crystal; symmetry; experiment; theory; result
TiB₃O₆; C2/c, No. 15; -; DFT (r2SCAN); incompressibility 126 GPa
ordered Na₀.₂₅Li₀.₇₅MgSbO₄; C2, No. 5; -; G0W0@r2SCAN; computed difference between the direct and fundamental G0W0 band gaps without excitonic effects 0.02 eV
Mn₄GeAs₃; Pm3̄m, No. 221; -; DFT (r2SCAN); incompressibility 81 GPa
Ga₂ZrSe₄; P3m1, No. 156; -; hybrid DFT (HSE06); "computed Eg^dir 1.88 eV; computed fundamental gap including spin–orbit effects 1.01 eV; crystal density 4.59 g/cm³; E_hull (compound itself excluded from the hull) 1 meV/atom"
Ca₂Pd₂Sb; Immm, No. 71; -; DFT (r2SCAN); incompressibility 74 GPa
ordered Ba₀.₂₅Sr₀.₇₅TiO₃; P4/mmm, No. 123; Ba0.25Sr0.75TiO3 (alloy, Pm-3m): band gap = 3.4 eV (film, UV-vis spectrophotometry); hybrid DFT (HSE06); "computed fundamental gap including spin–orbit effects 3.30 eV; crystal density 5.42 g/cm³; E_hull (compound itself excluded from the hull) 4 meV/atom"
Al₃BC; P3m1, No. 156; -; DFT (r2SCAN); formation energy per atom 0.07 eV atom⁻¹
V₂Mn; P3̄m1, No. 164; -; DFT (r2SCAN); V/N 12.8 Å^3/atom
YCdScTe4; Imma; -; r2SCAN+rVV10; formation energy per atom -1.24 eV atom⁻¹
(100) Ti₅Ru₈Ge₃ surface; Pm3̄m, No. 221; -; DFT (r2SCAN); surface energy 2.87 J m-2
CTGS (Ca₃Ga₃TaSi₂O₁₄); -; -; hybrid DFT (HSE06); magnetic moment per atom 0.00 Bohr magnetons per atom
(112̄1) NdAgCl₄ surface; P3, No. 143; -; r2SCAN+rVV10; surface energy 0.44 J m-2